HSE run on MgScGa₆ (space group P4/mmm, #123) finished: near-Fermi-level density of states (DOS, window half-width ≈ 0.2 eV) = 0.407 states/eV per atom
r²SCAN+rVV10 run on Y₂Rh₄AlGa₃ (space group Amm2, #38) finished: near-Fermi-level density of states (DOS, window half-width ≈ 0.2 eV) = 0.470 states/eV per atom
HSE run on Sc₂HfRu₃Si₃ (space group Amm2, #38) finished: near-Fermi-level density of states (DOS, window half-width ≈ 0.2 eV) = 0.186 states/eV per atom
AM05 run on Ti₂Te (space group I4/mmm, #139) finished: near-Fermi-level density of states (DOS, window half-width ≈ 0.2 eV) = 0.738 states/eV per atom, average electron speed at the Fermi level = 3.972 10⁵ m/s
r²SCAN run on B19 TiAu martensite, -3% (100) biaxial strain, out-of-plane dimension fixed finished: near-Fermi-level density of states (DOS, window half-width ≈ 0.2 eV) = 0.694 states/eV per atom, average electron speed at the Fermi level = 3.759 10⁵ m/s, spin polarisation of the electronic states near the Fermi level = 24.72 %, largest local spin magnetic moment μ_spin = 0.920 Bohr magnetons, strain energy E_s = 35.92 meV per atom, ⟨σ_∥⟩ (tension positive) = -12.45 GPa [experiment: unstrained TiAu (orthorhombic Pmma): ordered moment = 0.15 μB (for Ti, neutron diffraction)]
WC run on Ti₃MoSi₂Ge₂ (space group Pmm2, #25) finished: near-Fermi-level density of states (DOS, window half-width ≈ 0.2 eV) = 0.547 states/eV per atom
AM05+SOC run on ZrTiSe3Te (space group P3m1) finished: near-Fermi-level density of states (DOS, window half-width ≈ 0.2 eV) = 0.278 states/eV per atom
DFT-LDA run on FeCd₂Ag (space group P4/mmm, #123), +3% (001) biaxial strain finished: near-Fermi-level density of states (DOS, window half-width ≈ 0.2 eV) = 0.609 states/eV per atom, average electron speed at the Fermi level = 4.872 10⁵ m/s, spin polarisation of the electronic states near the Fermi level = -44.96 %, largest local spin magnetic moment μ_spin = 2.445 Bohr magnetons